AlGaP2 (P4/mmm, #123)
functional: WC
volume: 16 Å³/atom

Pb2Sn2TeSSe2 (P4/mmm, #123), +1.5% equibiaxial strain in (100)
functional: PET-OMat-S (machine-learned potential)
volume: 30 Å³/atom

orthorhombic lanthanum tantalate
functional: SevenNet-0 (machine-learned potential)
volume: 14 Å³/atom
experimental value: volume 13.72 Å³/atom (diffraction)

In2GaN3 (Cm), -1% biaxial strain in the (010) plane
functional: DFT-PBEsol
volume: 14 Å³/atom

PbSiC2 (P3m1, #156), -2% equibiaxial strain in (0001)
functional: PET-OMat-S (machine-learned potential)
volume: 14 Å³/atom

InAlAsSb (P3m1, #156)
functional: revPBE
volume: 30 Å³/atom

W2MoO9 (Cmmm, #65), +1.5% equibiaxial strain in (100)
functional: MACE-MPA-0 (machine-learned potential)
volume: 16 Å³/atom

Sn4SiGe3 (Pm, #6)
functional: DFT-PBE
volume: 30 Å³/atom

Si7C (P-43m, #215), uniaxial strain ∥ [001]: +2%
functional: Tersoff (force field)
volume: 17 Å³/atom

aluminum diboride (AlB2) (P6/mmm, #191), +2.25% equibiaxial strain in (10-10)
functional: rSCAN
volume: 9 Å³/atom

Ti3MoSi3Ge (Pm, #6), +3% equibiaxial strain in (001)
functional: DFT-PBE
volume: 15 Å³/atom

Ru2IrNi (P3m1, #156)
functional: DFT-PBEsol
volume: 13 Å³/atom

TaNiGe (Pnma, #62)
functional: DFT-PBE
volume: 14 Å³/atom

SnCdS2 (R-3m)
functional: DFT (LDA)
volume: 21 Å³/atom

Ge4SSe3 (P21, #4), uniaxial strain ∥ [010]: -1.2%
functional: rev-vdW-DF2
volume: 23 Å³/atom

wurtzite zinc selenide (P63mc, #186), +1% equibiaxial strain in (0001)
functional: PET-MAD-S 1.6 (machine-learned potential)
volume: 23 Å³/atom
experimental value: unstrained ZnSe (P63mc): volume 22.39 Å³/atom (diffraction)

1T-hafnium diselenide, external pressure of 3 GPa
functional: vdW-DF-cx
volume: 23 Å³/atom

Ag2BiNbO6 (R-3), at 2 GPa
functional: DFT-PBE
volume: 13 Å³/atom

B3 beryllium selenide, uniaxial strain ∥ [111]: -3.6%
functional: PBE+D3(BJ)
volume: 16 Å³/atom

TiNbN2 (P4/mmm), +0.5% uniaxial strain along [001]
functional: DFT-PBEsol
volume: 10 Å³/atom

GaAl2As3 (P3m1)
functional: DFT-PBEsol
volume: 23 Å³/atom

PtPdSe4 (P21/c, #14), +1% equibiaxial strain in (001)
functional: optB88-vdW
volume: 24 Å³/atom

Na6PBi (P-6m2), +0.75% biaxial strain in the (0001) plane
functional: RPBE
volume: 29 Å³/atom

ZrTiN (Cmmm, #65), uniaxial strain ∥ [010]: -2%
functional: PET-OMAD-S (machine-learned potential)
volume: 14 Å³/atom